| Formula | Space group | System | Theory | Remark | Result | measured |
|---|---|---|---|---|---|---|
| Al3AsP2 | P3m1 | - | DFT-PBE | without LO-TO splitting | highest Γ-point phonon frequency 426 cm-1 | - |
| ordered Ga0.2Al0.8Sb | Cm | +2.4% biaxial strain in the (100) plane, other dimensions held | DFT-PBE | - | average nearest-neighbor distance 2.722 Å; shortest Sb nearest-neighbour distance 2.720 Å; longest Sb–neighbour distance in the first coordination sphere 2.753 Å | - |
| alpha-silicon nitride | - | +1% biaxial strain in the (0001) plane | GFN1-xTB (tight binding) | - | elastic strain energy 2.475 meV/atom; average in-plane stress (tensile positive) 3.476 GPa | - |
| ZB gallium arsenide | - | +3% uniaxial strain along [110] | DFT-PBE | - | elastic strain energy 6.169 meV/atom; σ (uniaxial, tension positive) 2.796 GPa | - |
| K3AgCr2O8 | P-3m1 | - | DFT-PBE | doubtful | hole effective mass (harmonic mean over directions) 4.746 m0 | - |
| AlGa2N3 | P3m1 | +1.5% biaxial strain in the (0001) plane | DFT-PBEsol | - | unit-cell parameter a 3.206 Å; lattice constant c 15.25 Å; crystallographic density Dx 5.101 g/cm³; average nearest-neighbor distance 1.933 Å; shortest Al nearest-neighbour distance 1.898 Å; longest Al–neighbour distance in the first coordination sphere 1.934 Å | - |
| InN6Sc4Y | Cm | - | DFT-PBEsol | - | V/N 11.9 Å³ per atom | - |
| Ag3Co3Sn2 | R-3m | - | DFT-PBE | - | formation energy 0.23 eV/atom | - |
| wurtzite aluminum nitride | P63mc | - | PBE+D3 | - | V/N 10.5 Å³ per atom | volume = 10.43 Å³/atom (diffraction) |
| zirconium disulfide (ZrS2) | Pca21 | +0.75% uniaxial strain along [100] | DFT-PBEsol | - | V/N 19.5 Å³ per atom | - |
| GaAlBi2 | P3m1 | - | PBE+D3 | - | formation energy 0.06 eV/atom | - |
| GePb | F-43m | at 4 GPa | DFT (LDA) | - | K0 63 GPa | - |
| GeSc2Te4 | - | two-dimensional crystal, +2.4% uniaxial strain along a shortest lattice vector | WC | doubtful | me* 0.36 m0 | - |
| GeO8Si2Zr | Imm2 | - | DFT-PBE | - | V/N 9.9 Å³ per atom | - |
| ordered Hf0.5Ti0.5GeSi | F222 | - | MACE-MPA-0 (machine-learned potential) | - | V/N 16.0 Å³ per atom | - |
| Ta2O5 | Cmmm | +1.2% biaxial strain in the (010) plane | DFT-PBEsol | - | theoretical smallest direct gap 2.571 eV | unstrained Ta2O5 (Amm2): band gap = 4.0 eV (powder, diffuse reflectance) |
| TaSbO5 | P2/m | - | DFT-PBE | - | V/N 14.1 Å³ per atom | - |
| CoPd2Si6 | I4/mmm | - | DFT-r2SCAN | doubtful: it includes the strain energy of another functional's geometry | formation energy -0.26 eV/atom | - |
| Hf2Se6Sn | P-3m1 | - | PET-OMat-S (machine-learned potential) | doubtful: it includes the strain energy of another functional's geometry | formation energy -1.00 eV/atom | - |
| Ge2HfZrO6 | P4/mmm | - | SevenNet-0 (machine-learned potential) | - | C44 23.40 GPa | - |
| ordered Si0.5Ge0.125Sn0.375 | P2 | - | TPSS | - | electronic density of states near the Fermi level (within about 0.2 eV) 0.028 states/eV per atom | - |
| chalcopyrite copper aluminum disulfide | I-42d | +4.5% uniaxial strain along [100], other dimensions held | PBE+D3(BJ) | - | me* 0.19 m0 | unstrained CuAlS2 (I-42d): electron mass = 0.12 m_e (single crystal, exciton reflectivity analysis) |
| AsCdPRu | R3m | - | PET-OMAD-S (machine-learned potential) | - | C11 112.6 GPa; C12 128.2 GPa; C13 58.51 GPa; C33 90.76 GPa; C44 -31.06 GPa | - |
| SrHfNi4Si4 | C2/m | -1.5% biaxial strain in the (010) plane | DFT-PBEsol | - | electronic density of states near the Fermi level (within about 0.2 eV) 0.607 states/eV per atom; elastic strain energy 5.560 meV/atom; average in-plane stress (tensile positive) -4.181 GPa | - |
| PtSe8SnV2 | P3m1 | -1% biaxial strain in the (0001) plane | rev-vdW-DF2 | - | strain perpendicular to the (0001) plane 1.093 % | - |
| LaPd5 | P6/mmm | -1.5% biaxial strain in the (0001) plane | PET-MAD-S 1.6 (machine-learned potential) | - | elastic strain energy 6.151 meV/atom; average in-plane stress (tensile positive) -3.652 GPa | - |
| rocksalt zirconium nitride | - | -2.4% uniaxial strain along [110] | DFT-PBEsol | - | V/N 11.7 Å³ per atom | unstrained ZrN (Fm-3m): volume = 11.99 Å³/atom (diffraction) |
| FeOs2Sn | Fm-3m | - | WC | - | net magnetization 0.95 μB per atom | - |
| SnSi2O6 | C2 | - | HSE06@PBE | - | theoretical smallest direct gap 5.279 eV | - |
| lead selenide (PbSe) | - | two-dimensional crystal | DFT-PBEsol | - | average nearest-neighbor distance 2.794 Å; geometric thickness (center to center of the outermost atoms) 2.843 Å; unit-cell parameter a 4.327 Å; average Pb-site bond length (3 nearest neighbors) 2.971 Å | - |
| CSi3 | R3m | -1.2% biaxial strain in the (0001) plane | DFT-PBE | - | unit-cell parameter a 3.364 Å; lattice constant c 17.91 Å; crystallographic density Dx 2.731 g/cm³; average nearest-neighbor distance 2.028 Å; shortest Si nearest-neighbour distance 1.920 Å; longest Si–neighbour distance in the first coordination sphere 2.354 Å | - |
| Ba2FeVO6 | Pmm2 | - | DFT-r2SCAN | - | net magnetization 0.46 μB per atom | - |